cubic Mo3P [#223], in the unit cell of V3P
functional: HSE06
calculated band gap: 0.0 eV
experiment: unstrained Mo3P (I-42m): band gap 0 eV (a metal, no gap)

orthorhombic VRb2Cl3F [#71], +2.4% uniaxial strain parallel to [001]
functional: PBE0-1/3
remark: not the ground state
calculated band gap: 5.2 eV

NaCl-type MgSe, -3% uniaxial strain parallel to [111]
functional: DD-r2SCANH
calculated band gap: 3.2 eV
experiment: unstrained MgSe (zincblende, F-43m): band gap 4.0 eV

tetragonal BiIn4Sb3 [#107], P = 0.5 GPa
functional: sX-LDA
calculated band gap: 0.0 eV

InGa3P3As [Amm2], +0.5% uniaxial strain along [001]
functional: PBEsol+D3+SOC
calculated band gap: 0.8 eV

monoclinic BiAg5F8 [#12]
functional: HSE12s+SOC
calculated band gap: 3.7 eV

orthorhombic AlZn2Pd3 [#65]
functional: SOGGA
calculated band gap: 0.0 eV

hexagonal SnPtY [#186]
functional: r2SCAN+SOC
calculated band gap: 0.0 eV

tetragonal Al2CuCo3 [#99]
functional: PBEsol+SOC
calculated band gap: 0.0 eV

trigonal Zr4S2Se5Te [#156]
functional: HISS+SOC
calculated band gap: 0.0 eV

Na3In2GaO6 [P-31m]
functional: optB88-vdW
calculated band gap: 2.2 eV

orthorhombic In2TlMn3Ti6 [#65]
functional: rSCAN
calculated band gap: 0.0 eV

Sr2GeO4 [Ama2]
functional: HSE06
calculated band gap: 5.0 eV

monoclinic Ga2Se2S [#8], biaxial ε_∥ = -4.5%, (100) plane
functional: LDA
calculated band gap: 0.9 eV

tetragonal Ru2NiPt [#123]
functional: PBEsol
calculated band gap: 0.0 eV

cubic VZr2Ti [#216], in the unit cell of TiNb2V
functional: HSE12s
calculated band gap: 0.0 eV

orthorhombic AlGaScN3 [#44], P = 2.5 GPa
functional: GW (G0W0@r2SCAN)
calculated band gap: 3.1 eV

tetragonal AlK2H5 [#123]
functional: GW (G0W0@r2SCAN)
calculated band gap: 4.8 eV

cubic NiIrW6 [#200], in the unit cell of Nb6IrNi
functional: HSE06
calculated band gap: 0.0 eV

chalcopyrite MgSiAs2
functional: B1WC
calculated band gap: 1.9 eV
experiment: optical gap 1.83 eV (at an unstated temperature)

N2SeS2O2 [C2/c], at 1.5 GPa
functional: HSE06+D3(BJ)
calculated band gap: 2.3 eV

tetragonal Ru5CoTa2 [#139]
functional: HISS
calculated band gap: 0.0 eV

rhombohedral Zn4CdS5 [#160]
functional: TPSSh
calculated band gap: 2.5 eV
experiment: Zn4CdS5 (alloy, F-43m): band gap 3.25 eV (film, 190 nm, optical absorption)

monoclinic AlCdCuTe3 [#8]
functional: HISS
calculated band gap: 1.9 eV